Computed values

Ba<sub>3</sub>SrNb<sub>2</sub>O<sub>9</sub> in P-3m1 | PBEsol | V/N: 15.5 A^3/atom [expt.: Ba3SrNb2O9 (P63/mmc): volume 16.33 Å³/atom (diffraction)]
Ti<sub>3</sub>Nb<sub>2</sub>C<sub>2</sub>N<sub>3</sub> in I4/mmm | PET-OMAD-S (machine-learned potential) | V/N: 10.1 A^3/atom
fluorite-type AuGa<sub>2</sub> | PBEsol | V/N: 18.9 A^3/atom [expt.: volume 18.57 Å³/atom (diffraction)]
YCuBC in P4/nmm | PBEsol | V/N: 12.2 A^3/atom
Cu<sub>4</sub>Hg<sub>2</sub>Si<sub>2</sub>Te<sub>5</sub>S<sub>3</sub> in P1 | r2SCAN | V/N: 24.8 A^3/atom
Sc<sub>6</sub>HfZr in Pmm2 | PBEsol | V/N: 22.9 A^3/atom
Cu2NiSn in P4/nmm | PBEsol | V/N: 13.3 A^3/atom [expt.: Cu2NiSn (Fm-3m): volume 13.26 Å³/atom (diffraction)]
RhPd<sub>5</sub> in P4/mmm | r2SCAN+D3(BJ)-ATM | V/N: 14.6 A^3/atom
HfSn<sub>2</sub>GeO<sub>8</sub> in Cmmm | PBEsol | V/N: 11.6 A^3/atom
RbLi2Br2Cl in Imm2, #44 | PET-OMAD-S+D3(BJ) (machine-learned potential) | V/N: 23.8 A^3/atom
Rb<sub>2</sub>ZrCl<sub>4</sub>Br<sub>2</sub> in I4/m | PBEsol | V/N: 30.5 A^3/atom
Pb<sub>2</sub>O<sub>3</sub> in P2<sub>1</sub>/c | r2SCAN | V/N: 15.6 A^3/atom [expt.: volume 15.28 Å³/atom (diffraction)]
Sc2AsTe in R-3m | PBEsol | V/N: 22.1 A^3/atom
K<sub>3</sub>Ba<sub>6</sub>Bi<sub>2</sub>SbO<sub>3</sub> in C2/m | r2SCAN | V/N: 31.2 A^3/atom
Tm<sub>2</sub>Au<sub>2</sub>In in P4/mbm | PET-OMat-S (machine-learned potential) | V/N: 23.0 A^3/atom
K2IrCl2Br4 in C2/m | SevenNet-0 (machine-learned potential) | V/N: 31.7 A^3/atom